Simulation summary

HSE06 hybrid DFT run on Zr3Pd2Pt2As4 (space group Fmm2) finished: mean atomic volume = 20.3 Å3/atom
r2SCAN meta-GGA run on AuHgS (space group C2/m) finished: mean atomic volume = 25.0 Å3/atom
EAM (force field) run on Pt5Au4 (space group I4/mmm) finished: mean atomic volume = 17.0 Å3/atom
r2SCAN meta-GGA run on V2CuGa (space group P21/m) finished: mean atomic volume = 13.2 Å3/atom
DFT-LDA run on MgBePbGeP4 (space group I-4) finished: mean atomic volume = 20.7 Å3/atom
r2SCAN+rVV10 run on Ga3Al2P4Sb (space group Imm2) finished: mean atomic volume = 21.8 Å3/atom
GGA-PBEsol run on Ta5Rh4Pd (space group P4/mmm) finished: mean atomic volume = 15.5 Å3/atom
HSE06 hybrid DFT run on FrRbK2Br3Cl (space group Pm) finished: mean atomic volume = 40.7 Å3/atom
GGA-PBEsol run on TiAuTl (space group F-43m) finished: mean atomic volume = 21.0 Å3/atom
r2SCAN+D4 run on ordered Hg0.5Zn0.5S0.25Te0.75 (space group Cm) finished: mean atomic volume = 29.1 Å3/atom
HSE06 hybrid DFT run on K2CdO2 (space group Pbcn) finished: mean atomic volume = 19.3 Å3/atom; vs experimental value: volume 19.20 Å³/atom (diffraction)
DFT-LDA run on Y2CI2 (space group R-3m) finished: mean atomic volume = 25.5 Å3/atom
GGA-PBEsol run on ordered Mg0.25Hg0.25Zn0.5Se (space group I-4) finished: mean atomic volume = 24.7 Å3/atom
rigid-ion Morse (force field) run on SrMg2Zn2O5 (space group C2/m) finished: mean atomic volume = 11.2 Å3/atom
HSE06+D3(BJ) run on PtSnS4 (space group C2/m) finished: mean atomic volume = 19.7 Å3/atom
PET-OMat-S (machine-learned potential) run on AuAg2Sn2 (space group I4mm) finished: mean atomic volume = 21.7 Å3/atom
MACE-MPA-0 (machine-learned potential) run on Eu2GeAs2 (space group Cmc21) finished: mean atomic volume = 25.9 Å3/atom
GGA-PBEsol run on Sb4In2Se7SCl2 (space group P1) finished: mean atomic volume = 24.3 Å3/atom
GGA-PBEsol run on CaPdPtAu4 (space group I-4m2) finished: mean atomic volume = 18.1 Å3/atom
r2SCAN meta-GGA run on tantalum diphosphide (space group P-1) finished: mean atomic volume = 15.9 Å3/atom
PET-OMAD-S (machine-learned potential) run on LaPdHg (space group P-62m) finished: mean atomic volume = 22.9 Å3/atom
GGA-PBEsol run on Ga4BP4Sb (space group R3m) finished: mean atomic volume = 19.8 Å3/atom
SevenNet-0 (machine-learned potential) run on Te2SeSO8 (space group Cm) finished: mean atomic volume = 16.5 Å3/atom
GGA-PBEsol run on V4NiRh3 (space group Amm2) finished: mean atomic volume = 12.8 Å3/atom
PET-OMat-S (machine-learned potential) run on lapieite (CuNiSbS3) finished: mean atomic volume = 18.9 Å3/atom
PET-OMat-S (machine-learned potential) run on magnesium carbodiimide (space group F222) finished: mean atomic volume = 14.3 Å3/atom
r2SCAN meta-GGA run on ordered HgSn0.5Si0.25Ge0.25As2 (space group Amm2) finished: mean atomic volume = 26.7 Å3/atom
PBEsol+SOC run on ScTaGa (space group P4/nmm) finished: mean atomic volume = 18.9 Å3/atom
HSE06 hybrid DFT run on Li4LaSb3O8 (space group I4mm) finished: mean atomic volume = 13.8 Å3/atom
N12 run on Pt8In (space group I4/mmm) finished: mean atomic volume = 15.6 Å3/atom
r2SCAN meta-GGA run on CaRhSi (space group P4/nmm) finished: mean atomic volume = 19.5 Å3/atom
r2SCAN meta-GGA run on ordered Sn0.25Ge0.25Si3.5C (space group Pm) finished: mean atomic volume = 16.8 Å3/atom